| Formula | Space group | Case | experiment | Method | Remark | Calculated band gap [eV] |
|---|---|---|---|---|---|---|
| SnO2 | P6422, No. 181 | - | SnO2 (tetragonal, P42/mnm): band gap 3.6 eV | GGA-PBEsol | - | 2.02 |
| Cs2AgBiIBr5 | I4mm, No. 107 | under 2 GPa | - | HSE06@PBE | - | 1.70 |
| HfZr2Ni3Al3 | Amm2, No. 38 | under biaxial strain of +1.5% in the (001) plane | - | GGA-PBE | - | 0.00 |
| BiSbSeTe2 | - | isolated sheet, +4.5% in-plane uniaxial strain perpendicular to the shortest lattice vector | - | PBE0@PBE | - | 1.35 |
| Ta2O5 | I4/mmm, No. 139 | - | Ta2O5 (orthorhombic): band gap 4.1 eV | GGA-PBE | - | 1.66 |
| Ir2AgCuAl12 | P3m1 | - | - | GGA-PBEsol | - | 0.00 |
| K2BiSbS4 | C2/m, No. 12 | - | - | PBE0 | - | 2.36 |
| BiSb3Te6 | - | isolated sheet, isotropic in-plane strain of +3% | - | GGA-PBE | - | 0.46 |
| β-Si3N4 | P63/m | started as P63/m | Si3N4 (amorphous): band gap 5.0 eV (approximate value) | HSE06@PBE | - | 5.71 |
| TlGaSeTe | Fmmm, No. 69 | under uniaxial strain of +0.8% in the [100] direction | - | HSE06@PBE | doubtful: the k-points may have missed a band edge, or a crossing of bands | 0.65 |
| Rb3Cl2I | P-6m2, No. 187 | at the lattice parameters of K3Cl2I | - | GW (G0W0@PBE) | - | 5.85 |
| Pt2GeSi | P21/m | +3.38% shear strain between [010] and [001] | - | DFT-LDA | - | 0.00 |
| ordered Cd0.2Zn0.8S | R3m, No. 160 | - | Cd0.2Zn0.8S (alloy, F-43m): band gap 3.25 eV (film, 190 nm, optical absorption) | PW91 | - | 1.68 |
| ordered Sn0.25Ge0.25Si0.5O2 | Pm, No. 6 | - | - | HSE06@PBE | - | 4.30 |
| Ga2AlN3 | R3, No. 146 | - | Ga2AlN3 (alloy, P63mc): band gap 4.09 eV (film, photoluminescence peak) | HSE06@PBE | - | 3.68 |
| rorisite (CaFCl) | - | - | - | HSE | - | 7.25 |
| Sc2BiFeO6 | Cm | -1% biaxial strain in the (001) plane | - | GGA-PBEsol | - | 1.11 |
| ordered GeS0.5Se0.5 | Pm, No. 6 | - | GeS0.5Se0.5 (alloy, Pnma): band gap 1.38 eV (polarised absorption and photoreflectance) | DFT-LDA | - | 0.62 |
| wurtzite GaSb | P63mc, No. 186 | - | GaSb (P63mc): band gap 0.84 eV (nanostructure, monochromated valence EELS onset) | HSE | - | 0.45 |
| LaYN2 | P4/mmm, No. 123 | - | - | WC | - | 0.00 |
| Hf4AlN3 | P63/mmc, No. 194 | at the lattice parameters of Ti4AlN3 | - | PW91 | - | 0.00 |
| cubic perovskite YAlO3 | - | under 10 GPa | - | HSE06@PBE | - | 4.73 |
| ordered W0.5Mo0.5OS | P-6m2, No. 187 | - | - | DFT-LDA | - | 0.00 |
| GeTe3S | Cm, No. 8 | - | - | DFT-LDA | - | 0.00 |
| FePtNi6 | Fm-3m, No. 225 | under uniaxial strain of -4.5% in the [111] direction | - | GGA-PBEsol | - | 0.00 |
| ScSbSeTe2 | P21/m, No. 11 | under biaxial strain of -3% in the (001) plane | - | r2SCAN+D3(BJ) | - | 0.95 |
| Cs2TiF6 | P-3m1, No. 164 | - | - | GW (G0W0@PBE) | - | 8.83 |
| HgGeSe2 | Pmn21 | - | - | GW (G0W0@PBE) | doubtful | 0.82 |
| rock-salt SnTe | Fm-3m | - | band gap 0.3 eV (NaCl type) | LAK | - | 0.37 |
| PbSnO3 | I4/m, No. 87 | - | PbSnO3 (Fd-3m): band gap 2.8 eV (powder, UV-vis diffuse reflectance) | MS2 | - | 1.52 |
| GeBi2S2Te2 | - | sheet | - | DFT-LDA | - | 0.20 |
| MgH2SO5 | C2/c, No. 15 | - | - | GGA-PBEsol | - | 5.65 |